- Cd6TeS2Se3 (Cm): PET-OMAD-S (machine-learned potential) (remark: without LO-TO splitting) highest-frequency Γ mode without LO–TO splitting 268 cm⁻¹
- BaCaSn$_{2}$O$_{6}$ (Pm): rigid-ion Morse (force field) (remark: doubtful) cell volume per atom 13.5 Å^3/atom
- tetragonal ZrAl$_{3}$, +2% equibiaxial strain in (001): WC calculated energy gap 0.00 eV; vs expt.: unstrained ZrAl3 (tetragonal, I4/mmm): band gap 0 eV (a metal, no gap)
- TaMnNiAl (F-43m): DFT-LDA electronic density of states near the Fermi level (within about 0.2 eV) 0.749 states/eV per atom, mean Fermi speed 2.998 10⁵ m/s
- pseudocubic CdIn$_{2}$Se$_{4}$, [100] axis strained uniaxially by -3.6%: DFT (PBEsol) lowest zone-centre optic mode frequency (negative when imaginary) 49.24 cm⁻¹
- GeBiInTe$_{4}$, atomically thin sheet: DFT (PBE) (remark: doubtful) electron work function 5.10 eV
- CaCr$_{2}$B$_{2}$O$_{7}$ (R-3c): r2SCAN meta-GGA maximum local spin moment 2.730 Bohr magnetons
- CeZn$_{5}$ (P6/mmm), -1.2% equibiaxial strain in (11-20): RPBE+D3 magnetization M 0.12 Bohr magnetons per atom
- Li5AgCl6 (P-3m1): DFT (PBEsol) hole effective mass (harmonic mean over directions) 3.443 m₀
- Pt$_{5}$CoAl$_{6}$ (Cmmm): r2SCAN meta-GGA (remark: doubtful: it relaxed to a cell whose proportions differ from the given one's by over 8%) magnetization M 0.15 Bohr magnetons per atom
- GaIn$_{2}$BN$_{4}$ (Cm), P = 6 GPa: rSCAN electron band mass 0.14 m₀
- SmFe2Co2B (Cmm2): DFT (PBE) lattice parameter a 5.089 angstrom, cell length b 8.896 angstrom, unit-cell parameter c 6.855 angstrom
- PdSe (Fm-3m): MACE-MPA-0 (machine-learned potential) VRH shear modulus G 18.05 GPa, polycrystalline Young's modulus (Hill) 51.21 GPa, relative total energy (P42/m phase taken as zero) 116.6 meV atom⁻¹
- PtSe2, sheet, +1.2% biaxial strain in its plane: DFT (PBE) electron affinity 4.40 eV
- Na$_{6}$Cl$_{5}$I (Cmmm): DFT (PBEsol) calculated energy gap 4.45 eV
- In3I2Br (P-6m2): DFT-LDA hole effective mass (harmonic mean over directions) 0.154 m₀, VRH shear modulus G 4.98 GPa, polycrystalline Young's modulus (Hill) 13.81 GPa, elastic constant C$_{11}$ 20.61 GPa, elastic constant C$_{12}$ 17.72 GPa
- Ge$_{2}$SiC (R3m), P = 6 GPa: DFT (PBE) volumetric mass density 5.079 g/cm3, average nearest-neighbor distance ⟨d$_{NN}$⟩ 2.050 angstrom, shortest center-to-vertex distance in the C coordination polyhedron 1.829 angstrom, relative volume variation -7.193 %
- MoAl$_{2}$ (I4$_{1}$/amd), P = 2 GPa: SevenNet-l3i5 (machine-learned potential) cell volume per atom 15.1 Å^3/atom
- ZrSSe (C2/m): PBE+D3(BJ) cell volume per atom 23.2 Å^3/atom
- SrLa$_{2}$SnO$_{6}$ (P2$_{1}$/c), P = 3 GPa: DFT (PBEsol) cell volume per atom 15.0 Å^3/atom
- HfTiSe$_{4}$, atomically thin sheet: DFT (PBE) (remark: doubtful) electronic density of states near the Fermi level (within about 0.2 eV) 0.144 states/eV per atom
- yuanjiangite (AuSn): PET-MAD-S 1.6 (machine-learned potential) lowest zone-centre optic mode frequency (negative when imaginary) 47.89 cm⁻¹
- Ti$_{5}$Nb$_{5}$Ge$_{6}$ (Amm2), [100] axis strained uniaxially by +2.4%: CHGNet 0.3.0 (machine-learned potential) E(ε) − E(0) 3.700 meV atom⁻¹, uniaxial tensile stress (negative in compression) 2.882 GPa
- kappa-carbide Fe$_{3}$AlC: rev-vdW-DF2 lowest zone-centre optic mode frequency (negative when imaginary) 162.6 cm⁻¹
- InPS4 (I-4): PET-OMAD-S (machine-learned potential) elastic constant C$_{44}$ 17.79 GPa, Poisson's ratio (Voigt–Reuss–Hill average) 0.257, longitudinal wave velocity of the polycrystalline aggregate 3.286 km s⁻¹, aggregate shear-wave velocity V$_{S}$ 1.879 km s⁻¹, elastic-constant Debye temperature T$_{D}$ 215.6 K; vs expt.: C44 22.8 GPa (Brillouin scattering)
- HfZrFe$_{2}$Al$_{2}$ (P-62m): DFT (PBEsol) volumetric mass density 7.902 g/cm3, average nearest-neighbor distance ⟨d$_{NN}$⟩ 2.548 angstrom, lattice parameter a 6.908 angstrom, unit-cell parameter c 6.641 angstrom, mean radius of the first coordination shell around the iron site 2.596 angstrom
- ScGa2AlN4 (P-42m): SevenNet-l3i5+D3(BJ) (machine-learned potential) cell volume per atom 11.9 Å^3/atom
- InAlO$_{3}$ (R-3c), constrained to the LaAlO$_{3}$ lattice: DFT (PBEsol) calculated energy gap 1.56 eV
- Cs$_{2}$LiScCl$_{6}$ (R-3m): SevenNet-l3i5 (machine-learned potential) ΔH$_{f}$ -2.11 eV atom⁻¹
- Fe$_{2}$CoNi (P4/mmm): DFT-LDA ΔH$_{f}$ 0.07 eV atom⁻¹
- Pb$_{3}$SnTe$_{4}$ (P4/mmm): DFT (PBEsol) lattice parameter a 4.527 angstrom, unit-cell parameter c 12.84 angstrom, volumetric mass density 7.892 g/cm3, average nearest-neighbor distance ⟨d$_{NN}$⟩ 3.188 angstrom
- ErNi4Ag (F-43m), -1% (001) biaxial strain: DFT (PBEsol) cell volume per atom 13.3 Å^3/atom